Simulation summary

At the HSE06 level, GeO4Ti in Cc shows a calculated band gap of 6.0 eV.
At the optB88-vdW level, Rh2O3(II)-type In2O3 (-1.5% isotropic strain within the (010) plane) shows a calculated band gap of 1.1 eV. Measurements on unstrained In2O3 (bixbyite) find a band gap of 2.7 eV (approximate, at zone centre, ARPES).
At the r2SCAN50 level, GaAlB2N4 in R3m (+2% biaxial strain in the (0001) plane, other dimensions held) shows a calculated band gap of 7.1 eV.
At the PBEsol+DMFT level, Ni3S in Cmcm shows a calculated band gap of 0.0 eV.
At the HSE06 level, Al2As5BGa2 in R3m shows a calculated band gap of 0.8 eV.
At the evGW0@r2SCAN level, Cl4Na2Zn in Cmmm shows a calculated band gap of 7.4 eV.
According to HSE06+D3(BJ), Bi2S2Se in R-3m has a calculated band gap of 1.2 eV.
According to optB88-vdW, PtSSe in P3m1 (remark: doubtful: the gap is so narrow that the bands may be crossed or inverted) has a calculated band gap of 0.0 eV.
At the optB88-vdW level, Ca4TeSe3 in R-3m shows a calculated band gap of 1.6 eV.
According to PBEsol+DMFT, MnCoZn4 in P4/mmm (-1% uniaxial strain along [100]) has a calculated band gap of 0.0 eV.
According to PBEsol, Mg4S4SeTeZn2 in Cm has a calculated band gap of 2.4 eV.
At the HSE12s level, W3Co in Pm-3n shows a calculated band gap of 0.0 eV.
At the PBEsol+U+SOC level, PtS8SnZr2 in P3m1 shows a calculated band gap of 0.5 eV.
According to HSE06, Cu2LiS3SeV in Cm has a calculated band gap of 1.9 eV.
According to HSE06, AlAu in P-6m2 has a calculated band gap of 0.0 eV. In experiments on AlAu (monoclinic B31, P21/m), the band gap is 0 eV (metallic, no gap).
According to HSE06, In2Ga3N5 in Imm2 has a calculated band gap of 1.6 eV. As measured, In2Ga3N5 (alloy, P63mc) has a band gap of 2.05 eV (film, optical transmission).